DFT results

| formula | space group | system | method | remark | result | measured |
|---|---|---|---|---|---|---|
| BaCaAg2As2 | P-3m1 | +0.75% uniaxial strain along [11-20] | BEEF-vdW | - | strain energy 0.331 meV per atom; uniaxial stress σ (positive in tension) 0.569 GPa | - |
| Sn4SeS3 | P-1 | - | rev-vdW-DF2 | - | volume 24.9 Å³ per atom | - |
| H-phase Ti₂AlC | - | +4.5% biaxial strain parallel to (10-10) | r²SCAN | - | unit-cell parameter c 14.33 Å; mass density 3.753 g/cm3; mean nearest-neighbor separation 2.320 Å; shortest bond length from C to its first coordination sphere 2.091 Å; longest C–X distance (X = first-shell neighbor) 2.152 Å; ε⊥ (normal to the (10-10) plane) -1.523 % | unstrained Ti2AlC (211 MAX phase, P63/mmc): density 4.1 g/cm³; unstrained Ti2AlC (MAX phase, P63/mmc): a = 3.04, c = 13.6 Å |
| germanium monophosphide | P-3m1, No. 164 | - | rev-vdW-DF2 | - | second-order elastic constant C44 31.68 GPa; ν_VRH 0.203 | - |
| carbon dioxide-III | - | 4 GPa | BEEF-vdW | - | volume 12.8 Å³ per atom | CO2 (Pa-3) at ambient pressure: volume 14.82 Å³/atom (150 K, diffraction) |
| C15 TiCr₂ | - | uniaxial strain ε = +1.2% along [111] | r²SCAN | - | a-axis length 6.818 Å; mass density 6.367 g/cm3; mean nearest-neighbor separation 2.540 Å; shortest bond length from Cr to its first coordination sphere 2.398 Å; longest Cr–X distance (X = first-shell neighbor) 2.423 Å; mean strain normal to the load axis -0.384 % | unstrained TiCr2 (C15, Fd-3m): a = 6.993 Å |
| Ag₂CdSiSe₂Te₂ | Fmm2, No. 42 | +1% biaxial strain parallel to (001) | HSE | - | a-axis length 8.564 Å; lattice constant b 8.835 Å; unit-cell parameter c 12.23 Å; mass density 5.523 g/cm3; mean nearest-neighbor separation 2.507 Å; shortest bond length from Se to its first coordination sphere 2.302 Å | - |
| Zr3VCN3 | P4/mmm | - | MS-PBEl | not the ground state | density of electronic states g(E) within roughly 0.2 eV on either side of the Fermi level 0.341 states/eV per atom; degree of spin polarisation around EF 36.89 %; maximum site-projected spin moment 1.792 μB | - |